{"compound": "skutterudite CeOs₄P₁₂", "method": "r2SCAN0", "cell length a [Å]": 8.042, "experiment": "a = 8.063 Å (filled skutterudite, LaFe4P12 type)"}
{"compound": "Ti₃O₅(OH)₂", "space_group": "#12", "method": "r2SCAN+D4", "cell length a [Å]": 15.855, "length of lattice vector b [Å]": 3.724, "c-axis lattice parameter [Å]": 9.418, "∠(a, c) [deg]": 98.49}
{"compound": "Sr-åkermanite (Sr₂MgSi₂O₇)", "method": "optB88-vdW", "atomic volume [Å³ per atom]": 13.9, "experiment": "volume 13.81 Å³/atom (293 K, diffraction)"}
{"compound": "calcite-type NiCO₃", "method": "MS2", "atomic volume [Å³ per atom]": 8.9, "experiment": "volume 9.05 Å³/atom (diffraction)"}
{"compound": "MgTe₂O₅", "space_group": "#60", "method": "HSE06+D3", "cell length a [Å]": 7.219, "length of lattice vector b [Å]": 10.582, "c-axis lattice parameter [Å]": 5.877, "experiment": "a = 7.239, b = 10.658, c = 5.988 Å (295 K, diffraction, on the paper's own axes)"}
{"compound": "Ru₂MnGe", "space_group": "#225", "method": "PBE0", "cell length a [Å]": 5.976, "experiment": "a = 5.985 Å (L21, 298 K)"}
{"compound": "TlGaTe₂", "space_group": "#140", "method": "r2SCAN", "atomic volume [Å³ per atom]": 31.8, "experiment": "volume 30.48 Å³/atom (diffraction)"}
{"compound": "paraelectric CsH₂PO₄", "method": "rVV10", "longitudinal velocity of sound [km/s]": 3.56, "shear wave velocity [km/s]": 1.87, "Debye temperature TD [K]": 246}
{"compound": "NaInTe₂", "space_group": "#140", "method": "r2SCANh", "calculated lowest direct bandgap [eV]": 1.69}
{"compound": "Cs3Sb2Br9", "space_group": "P-3m1", "system": "on the r2SCAN+rVV10 structure", "method": "B3LYP", "calculated bandgap energy [eV]": 2.85, "experiment": "optical gap 2.52 eV (powder, absorption edge)"}
{"compound": "Ba₅In₄Te₄S₇", "space_group": "#44", "method": "PBEsol", "cell length a [Å]": 4.356, "length of lattice vector b [Å]": 38.696, "c-axis lattice parameter [Å]": 7.300, "experiment": "a = 4.376, b = 39.11, c = 7.345 Å (293 K, diffraction, on the paper's own axes)"}
{"compound": "spinel CuRh₂S₄", "space_group": "#227", "method": "revPBE", "atomic volume [Å³ per atom]": 17.5, "experiment": "volume 16.76 Å³/atom (diffraction)"}
{"compound": "α-ThSi2-type LaSi₂", "method": "optB86b-vdW", "cell length a [Å]": 4.316, "c-axis lattice parameter [Å]": 13.860, "experiment": "a = 4.322, c = 13.86 Å (α-ThSi2 type)"}
{"compound": "rhombohedral Sb2Te3", "space_group": "R-3m", "method": "SCAN", "c33 [GPa]": 11.1, "c44 [GPa]": 6.9, "c66 [GPa]": 22.2}
{"compound": "cubic KTaO₃", "method": "r2SCAN0", "calculated lowest direct bandgap [eV]": 5.33, "experiment": "smallest direct gap 4.15 eV (295 K, spectroscopic ellipsometry)"}
{"compound": "A15 Cr₃Ga", "method": "r2SCAN0", "formation enthalpy [eV atom⁻¹]": -0.11, "experiment": "formation enthalpy -47.2 kJ/mol (powder, 298 K, direct synthesis calorimetry)"}
{"compound": "LiClO4", "space_group": "Pnma", "method": "HSEsol", "calculated bandgap energy [eV]": 8.58}
{"compound": "LaSbS₂Br₂", "space_group": "#14", "method": "vdW-DF3-opt2", "formation enthalpy [eV atom⁻¹]": -1.38}
{"compound": "CrOCl", "space_group": "#59", "method": "vdW-DF3-opt2", "calculated lowest direct bandgap [eV]": 1.26, "experiment": "band gap 3.2 eV"}
{"compound": "brucite Mg(OH)2", "space_group": "P-3m1", "method": "PBE", "remark": "of the electrons alone, at long wavelengths", "real part of the refractive index": 1.61, "optical anisotropy Δn": 0.00788, "experiment": "refractive index 1.58 (brucite, at 589 nm), size of the birefringence 0.02 (brucite, at 589 nm, uniaxial positive)"}
{"compound": "rock-salt VO", "space_group": "#225", "method": "vdW-DF2", "atomic volume [Å³ per atom]": 10.3, "experiment": "volume 8.57 Å³/atom (diffraction)"}
{"compound": "monoclinic Ga₂O₃", "method": "HSE06+D3", "bulk elastic modulus [GPa]": 188, "experiment": "bulk modulus 182.6 GPa (single crystal, resonant ultrasound spectroscopy)"}
{"compound": "FeB-type HfSi", "space_group": "Pnma", "method": "PBEsol", "formation enthalpy [eV atom⁻¹]": -0.90, "experiment": "formation enthalpy -142.26 kJ/mol"}
{"compound": "half-Heusler ZrNiSn", "method": "PBE0", "bulk elastic modulus [GPa]": 135}